Computed values

PBEsol gives ordered Mg₀.₅Zn₀.₅PbTe₂ (#25) (remark: doubtful) a static dielectric constant ε0 of 13.2. PBEsol predicts that Ac₂SeTeCl₂ (#164) (remark: doubtful) has a static dielectric constant ε0 of 30.1. PBEsol predicts that Li₂HgSnS₂Se₂ (#42) (remark: doubtful) has a static dielectric constant ε0 of 11.6. PBEsol predicts that SrHfTeO6 (P312) has a static dielectric constant ε0 of 10.8. PBEsol predicts that lithium orthotellurate (#148) (remark: doubtful) has a static dielectric constant ε0 of 6.1. PBEsol predicts that Li₃VS₃Te (#160) has a static dielectric constant ε0 of 4.8. PBEsol gives wurtzite germanium carbide (#186) ((0001) plane strained biaxially by -0.75%) a static dielectric constant ε0 of 10.9. PBEsol predicts that ScZn₂SbO₆ (#146) has a static dielectric constant ε0 of 19.2. PBEsol gives CaSbO₃ (#148) a static dielectric constant ε0 of 31.6. PBEsol predicts that Ba₂AsBr (#166) (remark: doubtful) has a static dielectric constant ε0 of 15.4. r2SCAN+D3(BJ) gives C₁₆H₂₂Br₆F₂As₂Sn (#2) a static dielectric constant ε0 of 4.3. PBEsol predicts that GeSiO4 (C2221) (+0.5% biaxial strain in the (010) plane) has a static dielectric constant ε0 of 4.8. GAM predicts that ordered Ba₀.₅Sr₀.₅Cl₂ (#123) has a static dielectric constant ε0 of 8.4. r²SCAN gives C₄H₁₀Cl₂N₆O₄Zn (#14) a static dielectric constant ε0 of 5.5. Experimentally, unstrained Li3N (P6/mmm) has a static permittivity of 6 (along c, infrared reflectivity). r²SCAN predicts that α-trilithium nitride ((0001) plane strained biaxially by +1%) has a static dielectric constant ε0 of 10.1. PBEsol gives ordered Cs₁.₅Rb₀.₅S (#115) a static dielectric constant ε0 of 7.1. PBEsol predicts that CuAlW₂O₈ (#164) has a static dielectric constant ε0 of 11.2. PBEsol gives Mg2SnSiN4 (I-4) (+2% uniaxial strain along [001], other dimensions held) a static dielectric constant ε0 of 9.7. PBEsol predicts that MgPbZn₂Se₂S₂ (#8) has a static dielectric constant ε0 of 16.3. PBEsol gives AlPTe₂Se₂ (#1) (remark: doubtful) a static dielectric constant ε0 of 16.9. PBEsol predicts that Cs₃SO₄F (#215) has a static dielectric constant ε0 of 7.2. In the lab, LiBr (Fm-3m) shows a static permittivity of 13.25. LDA predicts that wurtzite lithium bromide has a static dielectric constant ε0 of 4.6. PBEsol predicts that CuAg2VS3Se (Cm) (remark: doubtful) has a static dielectric constant ε0 of 7.3. Experimentally, unstrained NaCl (Fm-3m) has a static permittivity of 5.62 (293 K, at 2 MHz). PBEsol gives rock-salt NaCl (Fm-3m) (+1.5% biaxial strain in the (110) plane) a static dielectric constant ε0 of 6.4. PBEsol gives YZrTaO₆ (#163) a static dielectric constant ε0 of 25.5. PBEsol predicts that CdSc₂SnO₆ (#146) has a static dielectric constant ε0 of 16.5. PBEsol gives BaMgS2 (Pmmn) a static dielectric constant ε0 of 14.1. PBEsol predicts that RbBe4As3 (P4/mmm) (remark: doubtful) has a static dielectric constant ε0 of 16.2. PBEsol predicts that ruthenium tetraphosphide (#20) has a static dielectric constant ε0 of 23.9. PBEsol gives aluminium hydride (#167) a static dielectric constant ε0 of 12.6. PBEsol predicts that Cd₃Be₂S₅ (#44) has a static dielectric constant ε0 of 9.4. r²SCAN predicts that Na₂Ba₂UO₂S₄ (#2) ((001) plane strained biaxially by +3%) has a static dielectric constant ε0 of 11.9.